Calculated properties

Compound & Space group & Functional & Remark & E$_{form}$ [eV/atom] & experiment \\
\hline
MgAgPdAl$_{2}$ & P$\bar{1}$, #2 & r2SCAN meta-GGA & - & -0.38 & - \\
epsilon-Ti2N & P42/mnm & SevenNet-l3i5 (machine-learned potential) & - & -1.38 & formation enthalpy = -397.4 kJ/mol, or -1.373 eV/atom (handbook value quoted as experimental) \\
ordered Mg$_{0.5}$Zn$_{0.5}$Se & Pmc2$_{1}$, #26 & PET-MAD-S 1.6 (machine-learned potential) & - & -1.16 & - \\
Nb$_{2}$TiVS$_{2}$O$_{6}$ & Amm2, #38 & HSE06 hybrid DFT & doubtful: it includes the strain energy of another functional's geometry & -2.27 & - \\
Zr$_{2}$NbTi$_{3}$Ge$_{2}$Si & Amm2, #38 & DFT-LDA & doubtful: it includes the strain energy of another functional's geometry & -0.78 & - \\
YbPdZn & Pnma, #62 & N12 & doubtful: it includes the strain energy of another functional's geometry & -0.70 & - \\
Cu$_{2}$NiAsS$_{4}$ & I$\bar{4}$2m, #121 & MACE-MPA-0 (machine-learned potential) & - & -0.20 & - \\
PtAg$_{3}$ & P$\bar{6}$m2, #187 & OFR2 & - & -0.03 & - \\
Ni$_{4}$CuAl$_{3}$ & P4/mmm, #123 & DFT-LDA & doubtful: it includes the strain energy of another functional's geometry & -0.52 & - \\
LaRh3In4 & Im-3m & BEEF-vdW & - & 0.03 & - \\
Ga$_{2}$Al$_{8}$P$_{4}$SbAs$_{5}$ & C2, #5 & GGA-PBEsol & - & -0.41 & - \\
CsRbK$_{2}$Na$_{4}$Se$_{4}$ & I4mm, #107 & HSE06 hybrid DFT & - & -1.20 & - \\